Computed values

Compound, Space group, Case, Theory, Remark, net magnetic moment μ [μB/atom], observed
NbCo6Ti5, Cmmm, -, DFT (PBEsol), -, 0.4, -
C8H32B6CrO2, "P21/c, no. 14", at 1.5 gigapascals, DD-PBE0, "not the ground state; doubtful: the cells may be in different spin or electronic states, so their differences needn't come from the stated change", 0.1, -
IrRh2Co2Pt3, "Fmmm, no. 69", -, DFT (PBEsol), -, 0.7, -
L12 FePd3, "Pm-3m, no. 221", at 2.5 gigapascals, DFT (PBEsol), -, 1.1, "FePd3 (Cu3Au type, Pm-3m) at ambient pressure: saturation moment per atom = 1.1 μB (polycrystal, atomically ordered, extrapolated to 0 K, magnetisation)"
MnGeSe4, C2/m, spins ferromagnetic, HSE06 hybrid DFT, -, 0.5, -
HfNbCrN3, C2, -, MS-PBEl, -, 0.4, -
Ba2YFe3O8, P4/mmm, -, GAM, -, 1.0, -
Ti2WPt3, "P3m1, no. 156", at 9 gigapascals, r2SCAN meta-GGA, -, 0.3, -
MgFe2O3, "Immm, no. 71", cell parameters taken from MgCu2O3, r2SCAN meta-GGA, -, 1.3, -
MnPd2PtNi4, P4/mmm, -, vdW-DF-cx, -, 0.8, -
CoPtCu5, "R3m, no. 160", biaxially strained by -1.2% in the (0001) plane, DFT (PBEsol), -, 0.2, -
PdNi3, "Imm2, no. 44", "spin-polarized, FM", r2SCAN meta-GGA, -, 0.7, "Ni0.75Pd0.25 (alloy, Fm-3m): saturation moment per atom = 0.59 μB"
TiTaCo4Ir2, "Pmm2, no. 25", -, BEEF-vdW, -, 0.3, -
VZr2Pt2S10, "P-3m1, no. 164", -, r2SCAN+D3(BJ), -, 0.1, -
pyrochlore Lu2V2O7, Fd-3m, spins ferromagnetic, r2SCAN+rVV10, -, 0.2, "Lu2V2O7 (pyrochlore, Fd-3m): saturation moment per atom = 0.169 μB (4.2 K)"
NpFe2Si2, "I4/mmm, no. 139", biaxially strained by +3% in the (001) plane, DFT (PBEsol), -, 0.5, -
BaFeRhO6, "P312, no. 149", at 1.5 gigapascals, r2SCAN meta-GGA, -, 0.6, -
Mn2Ru2PdPt5Ni6, "Fmm2, no. 42", -, DFT (PBEsol), -, 0.6, -
LiEuBi, P63/mmc, on the lattice of LiBaBi, r2SCAN meta-GGA, -, 2.3, -
Pb3Ni2O5, "Cmmm, no. 65", -, r2SCAN+rVV10, -, 0.1, -
CrGa, "I-4m2, no. 119", -, optB88-vdW, -, 0.0, -
U2RuGa8, "P4/mmm, no. 123", under uniaxial strain of +2.4% in the [001] direction, DFT-LDA, not the ground state; doubtful, 0.2, -
CuZn4O5, Immm, -, r2SCAN meta-GGA, -, 0.1, -
KRuO3, P21/c, -0.5% biaxial strain in the (001) plane, r2SCAN meta-GGA, -, 0.2, -
BaMnSb, "P4/nmm, no. 129", -, DFT (PBEsol), not the ground state, 1.3, -
ScMn2P2, "I4/mmm, no. 139", -, DFT (PBEsol), -, 0.3, -
NiAs-type CrTe, -, -, PBEsol+SOC, -, 1.7, saturation moment per atom = 1.2 μB (extrapolated to 0 K)
CoRu5Sn6, "C2/m, no. 12", biaxially strained by +2.4% in the (001) plane, r2SCAN meta-GGA, "doubtful: the cells may be in different spin or electronic states, so their differences needn't come from the stated change", 0.4, -
TiMoPt4Ag2, "P-4m2, no. 115", -, DFT-LDA, -, 0.3, -
Ni3Zn, "I4/mmm, no. 139", -, r2SCAN+rVV10, -, 0.4, -
SnReF6, "R-3, no. 148", cell parameters taken from PbReF6, r2SCAN meta-GGA, -, 0.4, -
UNi2Si2, P4/nmm, -, PBEsol+SOC, not the ground state; doubtful, 0.2, -